DFT results

V5Ge3 (I4/mcm); LAK; spin moment at the V site: 1.53 μ_B
double perovskite La<sub>2</sub>MgTiO<sub>6</sub>; rev-vdW-DF2; heat of formation: -3.48 eV/atom
hauerite (MnS<sub>2</sub>) (Pa-3); optB86b-vdW; spin moment at the Mn site: 1.05 μ_B; vs experiment: ordered moment = 5 μB (for Mn, 4.2 K)
hexagonal MgB<sub>2</sub>; MS2; bulk modulus B<sub>0</sub>: 155 GPa; vs experiment: bulk modulus = 155 GPa (hexagonal MgB2 (AlB2 type), powder, 300 K, synchrotron x-ray diffraction in diamond anvil cell)
hexagonal Ti<sub>3</sub>AlC<sub>2</sub> (P6<sub>3</sub>/mmc); r²SCAN; c lattice constant: 18.641 Å; vs experiment: c = 18.62 Å (312 MAX, powder)
cubic perovskite KMnF<sub>3</sub> (Pm-3m); vdW-DF2 (remark: in its own antiferromagnetic order); total magnetic moment per atom: 0.00 μB per atom
tetragonal BaTiO<sub>3</sub>; PBE0; calculated lowest direct bandgap: 4.61 eV; vs experiment: smallest direct gap = 3.13 eV (tetragonal, single crystal, 298 K, from k^2 extrapolation, optical absorption edge)
monoclinic NaNiO<sub>2</sub>; vdW-DF2; cell parameter a: 5.584 Å; cell length b: 2.911 Å; c lattice constant: 5.673 Å; β: 111.90 deg; vs experiment: a = 5.319, b = 2.845, c = 5.583 Å (Rietveld refinement of powder X-ray and neutron diffraction, on the paper's own axes)
gamma′-Ni3Al (Pm-3m); PBE0; Θ<sub>D</sub>: 515 K; vs experiment: Debye temperature = 360 K (X-ray diffraction)
orthorhombic ZrSi<sub>2</sub> (Cmcm); BLYP; heat of formation: -0.42 eV/atom; vs experiment: formation enthalpy = -162 kJ/mol
cubic MnIrSn (F-43m); optB86b-vdW; cell parameter a: 6.104 Å; vs experiment: a = 6.182 Å (diffraction)
orthorhombic Cr<sub>3</sub>C<sub>2</sub>; vdW-DF-cx; total magnetic moment per atom: 0.00 μB per atom
Mn3Ta2O8 (I41/a); PBE0 (remark: in its own antiferromagnetic order); total magnetic moment per atom: 0.00 μB per atom
Li2TiGeO5 (P4/nmm); PBE+D3 (remark: of the electrons alone, at long wavelengths); refractive index n: 1.94; linear birefringence: 0.0920
monoclinic K<sub>2</sub>FeGe<sub>3</sub>Se<sub>8</sub> (P2<sub>1</sub>); rev-vdW-DF2; spin moment at the Fe site: 3.08 μ_B
cubic UO (Fm-3m); r²SCAN; cell volume per atom: 14.4 Å³ per atom; vs experiment: volume = 14.89 Å³/atom (diffraction)
alpha-CsCl; vdW-DF3-opt2; longitudinal sound speed c<sub>l</sub>: 2.99 km s⁻¹; transverse elastic wave velocity: 1.73 km s⁻¹; Θ<sub>D</sub>: 177 K; vs experiment: longitudinal speed of sound = 2.809 km/s (CsCl type, 298 K, Hill average from single-crystal constants, ultrasonic pulse), transverse speed of sound = 1.594 km/s (CsCl type, 286 K, Hill average from single-crystal constants, ultrasonic pulse), Debye temperature = 168 K (CsCl structure, 0 K, from elastic constants, low-temperature limit)
monoclinic Na<sub>2</sub>Ti<sub>3</sub>O<sub>7</sub> (P2<sub>1</sub>/m); LDA; highest zone-center phonon frequency with LO-TO splitting: 958 1/cm
tetragonal Ru2 Si2 U1 (I4/mmm); r²SCAN+rVV10; cell parameter a: 4.153 Å; c lattice constant: 9.520 Å; vs experiment: a = 4.196, c = 9.745 Å (diffraction)
CsCl-type YIr; rVV10; heat of formation: -0.85 eV/atom; vs experiment: formation enthalpy = -132 kJ/mol (powder, direct synthesis calorimetry at 1473 K)
9R-BaRuO<sub>3</sub>; LDA (remark: without LO-TO splitting); highest-frequency Γ mode without LO–TO splitting: 716 1/cm; vs experiment: highest zone-centre phonon = 625 cm⁻¹ (9-layer polytype, single crystal, 300 K, Raman scattering)
xenotime YPO<sub>4</sub> (I4<sub>1</sub>/amd); RPBE; cell parameter a: 7.069 Å; c lattice constant: 6.082 Å; vs experiment: a = 6.888, c = 6.021 Å (zircon)
KZn4(BO3)3 (P2/c); rev-vdW-DF2; cell parameter a: 6.902 Å; cell length b: 5.019 Å; c lattice constant: 12.514 Å; β: 92.54 deg
trigonal Ba<sub>3</sub>NiTa<sub>2</sub>O<sub>9</sub> (P-3m1); PBE0; cell volume per atom: 13.5 Å³ per atom; vs experiment: volume = 13.53 Å³/atom (diffraction)